Calculated properties

Compound  Symmetry  Case  Theory  Remark  Result  lab value
Hf3Ba4O9F2  No. 129  -  DFT-HSE06  -  calculated lowest direct bandgap 5.33 eV  -
MgGeSeCl2  No. 156  -  DFT-HSE06  -  calculated bandgap 2.93 eV  -
corundum-type Ta2Mg4O9  No. 165  (0001) face  DFT-r2SCAN  about 1.7 eV more on a face of like energy  ionisation potential from a semi-local functional 5.74 eV; electron affinity χ from a semilocal functional 0.90 eV  -
monoclinic thorium dicarbide  -  -  DFT-r2SCAN  -  heat of formation -0.39 eV/atom  formation enthalpy -117.2 kJ/mol, or -0.4049 eV/atom (monoclinic, 298 K)
Bi7Mg8  No. 164  (10-11) face  r²SCAN+rVV10  -  specific surface energy 0.50 J/m2  -
CaMnB2O6  No. 148  (10-14) face, on: cation  DFT-r2SCAN  -  adsorption energy E_ads of NH3 on a surface metal or metalloid cation -1.62 eV  -
MgMnW3N5  Cm  element: N  r²SCAN, initial state alone  -  mean initial-state N 1s core-level binding energy 397.88 eV; range of initial-state N 1s binding energies across sites 2.05 eV  -
potassium ditungstate  No. 64  -  DFT-r2SCAN  -  net magnetization 0.00 μB/atom  -
In4Tl2AuCs2  No. 139  -  r²SCAN+rVV10  -  net magnetization 0.00 μB/atom  -
NiAs2O6  P42/mnm  -  DFT-HSE06  -  maximum local magnetic moment 1.70 μ_B; μ0M 0.00 T; energy of the lowest non-ferromagnetic order relative to the ferromagnetic state -7.4 meV per magnetic atom  NiAs2O6 (P-31m): ordered moment 2.11 μB (for Ni, neutron powder diffraction)
BeGaAlSiN4  I-4  -  DFT-r2SCAN  -  calculated bandgap 3.94 eV  -
GeIrO4  No. 10  double counting: following, kelvin: 600  r²SCAN+DMFT at 600 K, paramagnetic  -  maximum persistent local magnetic moment along one axis in the paramagnetic state (DMFT) 0.76 μ_B  -
ε-NbN  P63/mmc  (10-12) surface  DFT-r2SCAN  -  specific surface energy 1.68 J/m2  -
HoLaSiO4Te  No. 57  -  DFT-r2SCAN  -  mean atomic volume 15.6 Å3/atom  -
monoclinic gadolinium oxyorthosilicate  -  -  r²SCAN+rVV10  -  density ρ 6.85 g/cm³; formation energy ΔEcp relative to the most competing phases -44 meV per atom; cohesive energy 7.08 eV/atom  density 6.71 g/cm³ (Ce-activated scintillator)
graphane (CH)  No. 164  point defect B_C  the study of a defect in HSE06 (with r²SCAN+rVV10's lattice and size correction)  -  donor ionisation energy EC − ED calculated with HSE06 4.84 eV; HSE06 defect acceptor level above the VBM 1.53 eV; HSE06-calculated depth ΔE of the deepest defect level from the closer of Ec and Ev 1.53 eV  -
Ga2CaBa2N4  No. 52  -  TASK  -  calculated energy difference ΔEg between the smallest direct and fundamental band gaps in TASK 0.12 eV  -
Ca5Y4Ge10  Cmmm  -  DFT-r2SCAN  -  heat of formation -0.79 eV/atom  -
V4Cu3Ag9O16  No. 1  -  DFT-HSE06  -  calculated bandgap 1.78 eV  -
CrAuPt2O6  No. 12  -  r²SCAN+U  -  heat of formation -0.95 eV/atom  -
Ti3VC3N  Pmmm  -  DFT-r2SCAN  -  density ρ 5.27 g/cm³; formation energy ΔEcp relative to the most competing phases 23 meV per atom; cohesive energy 6.92 eV/atom; density of states at the Fermi level 0.36 per eV per atom  -
V3Nb5Ta6B8C8  No. 8  -  DFT-r2SCAN  -  compression modulus 310 GPa  -
NiSnO6H6  No. 4  -  r²SCAN+U  -  compression modulus 72 GPa  -
IrRh5As3  No. 44  -  DFT-r2SCAN  -  compression modulus 218 GPa  -
Ru3Ta  No. 221  -  DFT-r2SCAN  -  heat of formation -0.20 eV/atom  -
In2Cu5Ti  No. 123  (100) face, slab: large  RPBE  -  RPBE-calculated hydrogen adsorption energy ΔE_H* -0.37 eV  -
NaMgAl13Te20  P1  -  DFT-r2SCAN  -  high-frequency dielectric constant ε∞ (r2SCAN) 6.83  -
copper gallium oxide  No. 122  -  HSE06+D3  -  mean atomic volume 11.6 Å3/atom  CuGaO2 (R-3m): volume 11.32 Å³/atom (diffraction)
HgSrTe2  No. 156  -  r²SCAN+rVV10  -  mean atomic volume 36.7 Å3/atom  -
YB  R-3m  (0001) surface  DFT-r2SCAN  on (0001), next to Y  dissociative chemisorption energy of H2 with fragments on neighbouring sites at the r²SCAN level -2.15 eV  -
CuZn7Al7GeP8S8  Cm  -  r²SCANh  -  calculated bandgap 1.57 eV  -
Al2Mo3O12  Pbcn  neutral O vacancy  DFT-r2SCAN  -  total magnetic moment change ΔM upon vacancy formation 0.00 μ_B  -